RhYH$_{6}$ (space group R$\bar{3}$m) | DFT (PBEsol) | theoretical E$_{g}$^dir 1.845 eV
Zn$_{6}$S$_{3}$Se$_{2}$Te (space group P3m1), (0001) biaxial strain, ε = +1.5% | rSCAN | theoretical E$_{g}$^dir 0.799 eV
TlLiCs$_{2}$Cl$_{6}$ (space group Fm$\bar{3}$m), +1.5% biaxial strain in (001), no Poisson relaxation | HISS | theoretical E$_{g}$^dir 3.392 eV
SnCa$_{2}$F$_{8}$ (space group C2/m) | RS-DDH | theoretical E$_{g}$^dir 10.13 eV
CaSrBa$_{2}$S$_{4}$ (space group P2/m), +2.25% uniaxial deformation along [100] | TPSS | theoretical E$_{g}$^dir 2.299 eV
Lu$_{2}$GeMoO$_{8}$ (space group I$\bar{4}$) | DFT (r2SCAN) | theoretical E$_{g}$^dir 2.831 eV
BiLaO$_{2}$Se (space group P2$_{1}$/m), -1.5% uniaxial deformation along [001] | hybrid DFT (HSE06) | theoretical E$_{g}$^dir 3.445 eV
Zn$_{2}$SiGeSe$_{6}$ (space group R3), +1.5% uniaxial deformation along [0001] | DD-r2SCANH | theoretical E$_{g}$^dir 1.211 eV
AuCsF$_{6}$ (space group R$\bar{3}$m), (0001) biaxial strain, ε = -1% | PBE0-1/3+SOC | theoretical E$_{g}$^dir 6.484 eV | E$_{strained}$ − E$_{unstrained}$ 0.344 meV/atom | average in-plane normal stress (+ tensile, − compressive) -0.291 GPa
AlSb, (111) biaxial strain, ε = +1% | DFT (r2SCAN) | theoretical E$_{g}$^dir 1.789 eV; vs experimental value: unstrained AlSb (F-43m): smallest direct gap 2.22 eV (300 K, optical)
ordered AlP$_{0.5}$As$_{0.5}$ (space group P$\bar{4}$m2), pressurized to 2 GPa | DFT (PBEsol) | theoretical E$_{g}$^dir 1.285 eV
AlSiTe (space group R-3m), +3% shear strain between [1-100] and [0001] | hybrid DFT (HSE06) | theoretical E$_{g}$^dir 1.941 eV
Al$_{3}$In$_{2}$AsP$_{4}$ (space group R3m) | hybrid DFT (HSE06) | theoretical E$_{g}$^dir 2.413 eV | orientationally averaged effective hole mass (harmonic average) 0.295 mₑ
Ge$_{2}$BiNbO$_{6}$ (space group R3) | hybrid DFT (HSE06) | theoretical E$_{g}$^dir 3.062 eV
AgYSe$_{2}$ (space group P2/m) | DD-RSH-CAM+SOC | theoretical E$_{g}$^dir 2.715 eV
ZnCdSSe (space group P3m1), (0001) biaxial strain, ε = -1.6% | hybrid DFT (HSE06) | theoretical E$_{g}$^dir 2.164 eV | E$_{strained}$ − E$_{unstrained}$ 4.345 meV/atom | average in-plane normal stress (+ tensile, − compressive) -1.817 GPa; vs experimental value: Cd0.5Zn0.5S0.5Se0.5 (wurtzite, P63mc): band gap 2.45 eV (film, 300 K, optical transmission)
NaNCO (space group Cmcm) | HSE06+D3(BJ) | theoretical E$_{g}$^dir 6.374 eV
thortveitite-type Sc$_{2}$Si$_{2}$O$_{7}$, (001) biaxial strain, ε = +2.4% | DD-r2SCANH | theoretical E$_{g}$^dir 8.099 eV
AuYSrSTe$_{2}$ (space group Cmcm) | MS2 | theoretical E$_{g}$^dir 0.956 eV
AgCaSrP (space group F$\bar{4}$3m) | hybrid DFT (HSE06) | theoretical E$_{g}$^dir 0.429 eV
Ba$_{2}$AsPS$_{6}$ (space group R3), in the unit cell of Ca$_{2}$AsPS$_{6}$ | mBEEF | theoretical E$_{g}$^dir 1.851 eV
Ga$_{3}$InP$_{2}$As$_{2}$ (space group R3m) | hybrid DFT (HSE06) | theoretical E$_{g}$^dir 0.987 eV
NaTe (space group C2/m) | rMGGAC | theoretical E$_{g}$^dir 1.375 eV
NbScO$_{4}$ (space group C2/c) | MN12-SX | theoretical E$_{g}$^dir 5.336 eV; vs experimental value: NbScO4 (monoclinic wolframite-type, P2/c): band gap 4.8 eV (powder, UV-vis diffuse reflectance)